Computed values

According to PBE, rock-salt NaBr (Fm-3m) has a polycrystalline shear modulus in the Voigt-Reuss-Hill approximation of 11.28 GPa, a Young's modulus (Voigt–Reuss–Hill average) of 28.33 GPa, a stiffness matrix element C11 of 38.42 GPa, a stiffness matrix element C12 of 9.87 GPa, a stiffness matrix element C44 of 9.63 GPa and a Poisson's ratio from the Hill-averaged bulk and shear moduli of 0.256. Experiment gives it a shear modulus of 11 GPa (cubic, 293 K, polycrystalline average calculated from single-crystal elastic data), a Young's modulus of 29.26 GPa (NaCl structure, polycrystal, 298 K, Voigt-Reuss-Hill average of single-crystal constants, from single-crystal elastic constants), a C11 of 38.7 GPa (rock-salt, single crystal, 293 K), a C12 of 10.01 GPa (cubic, single crystal, 300 K), a C44 of 9.7 GPa (rock-salt, single crystal, 293 K) and a Poisson's ratio of 0.264 (isotropic average of measured elastic constants).
According to PBEsol, AlBN2 (R3m) has a compression modulus of 253 GPa.
According to r2SCAN, RuIrCuAg (P4mm) has a density of states within about 0.2 eV of the Fermi energy of 0.580 states/eV per atom, a polycrystalline shear modulus in the Voigt-Reuss-Hill approximation of 98.18 GPa, a Young's modulus (Voigt–Reuss–Hill average) of 253.1 GPa, a stiffness matrix element C11 of 390.4 GPa, a stiffness matrix element C12 of 103.3 GPa and a stiffness matrix element C13 of 151.2 GPa.
According to PBEsol, W2MoC3 (P-6m2) has a lowest zone-center optical phonon frequency (negative if imaginary) of 152.5 cm-1, a 300 K lattice-scattering resistivity in the basal plane of 9.328 uOhm cm, a phonon-limited electrical resistivity ρc at 300 K of 11.57 uOhm cm, a λep of 0.161 and a 300 K electron mean free path of 23.81 nm.